Calculated properties

Zn₂SeS (P4̄m2, No. 115), periodic 1/1 multilayer; vdW-DF-C09; V/N: 21.5 Å³/atom
CaPS₃ (R3̄, No. 148); rVV10; V/N: 23.7 Å³/atom
CaAg2Te2 (P-3m1); PET-OMAD-S (machine-learned potential); V/N: 26.4 Å³/atom
K2YBiS4 (P2/m); LDA; V/N: 25.1 Å³/atom
CuSnPTe (R3m, No. 160); PET-MAD-S 1.6 (machine-learned potential); V/N: 25.8 Å³/atom
c-boron nitride; AFQMC; V/N: 5.9 Å³/atom; vs measured: volume = 5.91 Å³/atom (diffraction)
HgCd₂S₂Te (P3m1, No. 156); SG4; V/N: 27.9 Å³/atom
GdCuO2 (P63/mmc), -1% biaxial strain in the (0001) plane; PBEsol; V/N: 15.5 Å³/atom
helium (Pm3̄n, No. 223); r2SCAN+D3(BJ) (remark: doubtful: two programs disagree under rVV10); V/N: 43.8 Å³/atom
NbPt2S2Se4 (P3m1); r2SCAN+D3(BJ); V/N: 21.2 Å³/atom
Mg₃CdSe₄ (R3̄m, No. 166); LDA; V/N: 20.7 Å³/atom
rock salt zirconium mononitride, (110)-plane biaxial strain: +1.6%; PET-MAD-S 1.6 (machine-learned potential); V/N: 12.4 Å³/atom; vs measured: unstrained ZrN (Fm-3m): volume = 11.99 Å³/atom (diffraction)
KLiCu₂Br₄ (I222, No. 23); vdW-DF3-opt2; V/N: 26.5 Å³/atom
Ba2Ac2O4IBr (Amm2); MACE-MPA-0 (machine-learned potential); V/N: 27.3 Å³/atom
Sc₄RuIr₃ (I4/mmm, No. 139); r2SCAN; V/N: 16.4 Å³/atom
MoTa₂NbC₄ (Pmmm, No. 47); PET-OMAD-S (machine-learned potential); V/N: 10.8 Å³/atom
IrAl (P4/mmm, No. 123); OFR2; V/N: 13.4 Å³/atom
TiMoSi2C4 (P3m1), at 12 GPa; r2SCAN; V/N: 11.1 Å³/atom
AgAlSiSe4 (I-4), -1% uniaxial strain along [001]; PET-OMAD-S (machine-learned potential); V/N: 23.7 Å³/atom
CuIn₂PSe₂ (I4̄m2, No. 119); revTPSS; V/N: 25.0 Å³/atom
SnSi₈C (R3m, No. 160); PET-OMat-S (machine-learned potential); V/N: 19.6 Å³/atom
Cu₃Au₂Sn (C2/m, No. 12); PBEsol; V/N: 15.2 Å³/atom
delafossite ScCuO2 (R-3m), -1.6% uniaxial strain along [1-100]; SevenNet-0 (machine-learned potential); V/N: 12.9 Å³/atom; vs measured: unstrained ScCuO2 (R-3m): volume = 12.75 Å³/atom (diffraction)
Al3PSb2 (Imm2); AM05; V/N: 26.1 Å³/atom
NbWMoS₆ (Cm, No. 8); r2SCAN+D3(BJ); V/N: 18.2 Å³/atom
half-Heusler NbIrGe (F-43m); PBEsol; V/N: 17.6 Å³/atom; vs measured: NbIrGe (Pnma): volume = 15.52 Å³/atom (diffraction)
Y2Fe2CSi2 (C2/m), at 6 GPa; HSE06; V/N: 14.5 Å³/atom
wolframite-type indium orthotantalate; PET-MAD-S 1.6 (machine-learned potential); V/N: 12.0 Å³/atom; vs measured: volume = 11.98 Å³/atom (diffraction)
Li₃AgCl₄ (R3m, No. 160), (0001)-plane biaxial strain: -1%; PBEsol; V/N: 21.2 Å³/atom
tin ditelluride (R3̄m, No. 166); HSE06+D3(BJ); V/N: 29.4 Å³/atom
CaBe₂P₂ (P3̄m1, No. 164); LDA; V/N: 15.3 Å³/atom
RbTaF3 (Pm-3m); r2SCAN; V/N: 16.0 Å³/atom